{"formula": "rock-salt InN", "sg": "Fm-3m", "case": "-1.6% uniaxial strain along [001]", "xc": "MACE-MPA-0 (machine-learned potential)", "remark": "without LO-TO splitting", "highest optical phonon frequency at Γ [1/cm]": 280, "measured": "InN (F-43m): highest zone-centre phonon 457 cm⁻¹ (film, Raman scattering)"}
{"formula": "In3Se2S", "case": "2D sheet", "xc": "HSE06@PBE", "remark": "doubtful", "ionization energy [eV]": 6.6}
{"formula": "Sr2TiNbO6", "sg": "P4/mmm, #123", "case": "uniaxial strain ε = +0.8% along [001]", "xc": "DFT-PBEsol", "electronic DOS in a window of about ±0.2 eV centered on the Fermi energy [states/eV per atom]": 0.192, "ΔE vs. the undeformed cell [meV per atom]": 0.801, "uniaxial tensile stress (negative in compression) [GPa]": 2.518}
{"formula": "Li3Ag", "sg": "I4/mmm, #139", "xc": "DFT-r2SCAN", "electronic DOS in a window of about ±0.2 eV centered on the Fermi energy [states/eV per atom]": 0.342}
{"formula": "NaAu3O2", "sg": "P-3m1, #164", "xc": "MS2", "remark": "doubtful: it includes the strain energy of another functional's geometry", "E_f [eV/atom]": 0.0}
{"formula": "HfZrTi2Se8", "sg": "Pmm2", "case": "+2% biaxial strain in the (001) plane, other dimensions held", "xc": "GFN1-xTB (tight binding)", "ΔE vs. the undeformed cell [meV per atom]": 9.758, "average in-plane normal stress (+ tensile, − compressive) [GPa]": 3.088}
{"formula": "La4Rh6Ni6Si", "sg": "Im-3m", "xc": "DFT-PBE", "magnetic moment [μB per atom]": 0.1}
{"formula": "CaMgSi", "sg": "Pnma, #62", "case": "(001) plane strained biaxially by -1.5%", "xc": "DFT-PBEsol", "lattice parameter along the a axis [angstrom]": 7.280, "lattice parameter b [angstrom]": 4.340, "c-axis length [angstrom]": 8.306, "ρ_calc [g cm⁻³]": 2.340, "⟨dNN⟩ [angstrom]": 2.827, "min. Ca–1NN distance [angstrom]": 3.062, "measured": "CaMgSi (Pnma): a = 7.476, b = 4.426, c = 8.301 Å (powder XRD, on the paper's own axes)"}
{"formula": "BaSrTi2O6", "sg": "Cm, #8", "case": "(001) plane strained biaxially by +1%", "xc": "DFT-PBEsol", "average volume per atom [Å3/atom]": 12}
{"formula": "delta′-NbN", "sg": "P6_3/mmc, #194", "case": "(11-20) plane strained biaxially by -3%", "xc": "PET-OMAD-S (machine-learned potential)", "ΔE vs. the undeformed cell [meV per atom]": 33.16, "average in-plane normal stress (+ tensile, − compressive) [GPa]": -17.16}
{"formula": "PtCoOSe", "sg": "R3m, #160", "xc": "optB88-vdW", "average band velocity magnitude at EF [10⁵ m/s]": 3.233}
{"formula": "PdS2", "sg": "Pbca, #61", "case": "(001) plane strained biaxially by -1%", "xc": "vdW-DF-cx", "remark": "doubtful", "electronic DOS in a window of about ±0.4 eV centered on the Fermi energy [states/eV per atom]": 0.173}
{"formula": "HfO2", "sg": "Pbcn, #60", "xc": "DFT (LDA)", "calculated band gap [eV]": 4.6, "measured": "HfO2 (P21/c): band gap 5.9 eV"}
{"formula": "CdH2O2", "case": "2D sheet", "xc": "DFT-r2SCAN", "effective mass of electrons [m_e]": 0.45}
{"formula": "HfZr2SiO8", "sg": "C2/m, #12", "case": "uniaxial strain ε = -3% along [100]", "xc": "MS2", "hole effective mass (harmonic mean over directions) [m_e]": 2.793, "ΔE vs. the undeformed cell [meV per atom]": 4.654, "uniaxial tensile stress (negative in compression) [GPa]": -4.392}
{"formula": "W3MoS8", "sg": "Imm2", "xc": "rev-vdW-DF2", "average volume per atom [Å3/atom]": 18}
{"formula": "ZnTe", "sg": "F-43m", "xc": "DFT (LDA)", "calculated direct gap Eg,dir [eV]": 0.839, "measured": "band gap 2.25 eV (cubic, 300 K)"}
{"formula": "LaCu2", "sg": "P6/mmm, #191", "xc": "DFT-PBEsol", "remark": "without LO-TO splitting", "highest optical phonon frequency at Γ [1/cm]": 192}
{"formula": "Si8C7Ge", "sg": "P3m1, #156", "case": "P = 4 GPa", "xc": "GFN1-xTB (tight binding)", "electronic DOS in a window of about ±0.4 eV centered on the Fermi energy [states/eV per atom]": 0.136}
{"formula": "HfZr3O8", "sg": "Pmm2, #25", "case": "(100) plane strained biaxially by +2.4%", "xc": "DFT-r2SCAN", "lattice parameter along the a axis [angstrom]": 3.529, "lattice parameter b [angstrom]": 7.356, "c-axis length [angstrom]": 5.337, "ρ_calc [g cm⁻³]": 6.954, "⟨dNN⟩ [angstrom]": 2.058, "min. Hf–1NN distance [angstrom]": 2.036}
{"formula": "WMoSi4", "sg": "Cmmm, #65", "case": "(100) plane strained biaxially by -3%", "xc": "PET-OMAD-S (machine-learned potential)", "average volume per atom [Å3/atom]": 13}
{"formula": "Cu4CdZnSn2S8", "sg": "P-42m, #111", "case": "(001) plane strained biaxially by +0.5%", "xc": "PET-MAD-S 1.6 (machine-learned potential)", "average volume per atom [Å3/atom]": 21}
{"formula": "KAlTe2", "sg": "P3m1, #156", "case": "in the AgAlTe2 lattice", "xc": "DFT (LDA)", "calculated band gap [eV]": 0.0}
{"formula": "TaWMoP3", "sg": "P-6, #174", "xc": "PET-OMAD-S (machine-learned potential)", "incompressibility [GPa]": 218}